According to rMS-RPBEl, trigonal NbGaF6 in P312 (-0.8% biaxial strain parallel to (0001)) has a volume of 20.9 Å³/atom.
According to PET-OMat-S (machine-learned potential), cubic TaRhCo4 in F-43m (remark: without LO-TO splitting) has a top optical phonon of 360 cm-1.
At the GFN1-xTB (tight binding) level, orthorhombic In3P2As in Pmn2_1 shows an elastic Debye temperature of 230.2 K.
At the PET-OMAD-S (machine-learned potential) level, monoclinic ZnInGaSnN4 in Pm shows an energy of formation of -0.14 eV/atom.
According to WC, hexagonal KVCl3 in P6_3/mmc (remark: not the ground state) has a net moment of 0.60 μB/atom.
According to DFT (r2SCAN), rhombohedral SrCaPt3Zn in R3m has a density of states within about 0.2 eV of the Fermi level of 0.279 states/eV per atom.
At the DFT (r2SCAN) level, tetragonal Ta3Ti2 in I4/mmm shows a volume of 17.6 Å³/atom.
According to rVV10, Au2Al in Cmc21 has an energy of formation of -0.29 eV/atom. Measurements on Au2Al (γ) find a formation enthalpy of -104.7 kJ/mol, or -0.3617 eV/atom.
According to SevenNet-l3i5 (machine-learned potential), monoclinic RhCuTe4 in P2/m (ε_[100] = -0.8%, uniaxial) has a volume of 25.1 Å³/atom.
According to DFT-PBEsol, tetragonal Y3LiCu2 in P4/mmm has an elastic constant C33 of 59.31 GPa, an elastic constant C44 of 33.05 GPa, a Drude plasma energy (mean over directions) of 3.989 eV, a Drude plasma energy (in the basal plane) of 4.292 eV, a Drude plasma energy (along c) of 3.300 eV and a resistivity times mean free path, ρλ (mean over directions) of 13.87 10⁻¹⁶ Ω m².
At the DFT (r2SCAN) level, cubic copper(I) nitride in Pm-3m (ε_[111] = -1.5%, uniaxial) (remark: without LO-TO splitting) shows a top optical phonon of 673 cm-1. As measured, Cu3N (cubic anti-ReO3, Pm-3m) has a highest zone-centre phonon of 629.1 cm⁻¹ (film, FTIR reflectivity and transmissivity).
At the hybrid DFT (HSE06) level, tetragonal LiCdPSe4 in I-4 shows a calculated smallest direct gap of 3.139 eV.
According to DFT (LDA), NiCd3O4 in Pmmm has a calculated band gap of 0.00 eV.
According to GAM, tetragonal HfZrAuAg in P4mm has a resistivity times mean free path, ρλ (in the basal plane) of 13.07 10⁻¹⁶ Ω m² and a resistivity times mean free path, ρλ (along c) of 19.01 10⁻¹⁶ Ω m².
At the DFT (LDA) level, TiPdSi in Pnma shows a volume of 14.1 Å³/atom.
According to PBE0-1/3, cubic NiZrF6 in Fm-3m has a lowest optical phonon at the zone centre (negative if imaginary) of 19.78 cm⁻¹.
According to r2SCAN-L, monoclinic calcium diantimonide in P2_1/m has a calculated band gap of 0.00 eV. Experimentally, CaSb2 (P21/m) has a band gap of 0 eV (a metal, no gap).
At the r2SCAN+rVV10 level, NiMgGa in Amm2 shows an energy of formation of -0.23 eV/atom.
At the DFT-PBEsol level, orthorhombic BaCa3ZnAg in Imm2 shows a longitudinal speed of sound in a polycrystal of 3.360 km/s, a transverse speed of sound in a polycrystal of 1.916 km/s and an elastic Debye temperature of 200.5 K.
At the AFQMC level, monoclinic sodium hydrogen selenide in P2_1/m shows a cohesive energy of 2.735 eV/atom.
According to r2SCAN+SOC, trigonal TaNb2N3 in P31m has a density of states within about 0.4 eV of the Fermi level of 0.295 states/eV per atom.
At the r2SCAN+SOC level, tetragonal Mg6NiPtPd4 in I4/mmm shows a density of states within about 0.4 eV of the Fermi level of 0.293 states/eV per atom.
At the DFT-PBEsol level, trigonal In2GaAl3N6 in P31m shows an elastic constant C13 of 99.25 GPa, an elastic constant C33 of 337.8 GPa, an elastic constant C44 of 74.42 GPa, a Poisson's ratio (Hill average) of 0.286, a Vickers hardness (empirical estimate) of 13.13 GPa and a longitudinal speed of sound in a polycrystal of 7.415 km/s.
According to vdW-DF-C09, monoclinic Sb4S5 in P2_1 has a hole mass (harmonic mean over directions) of 1.591 m_e.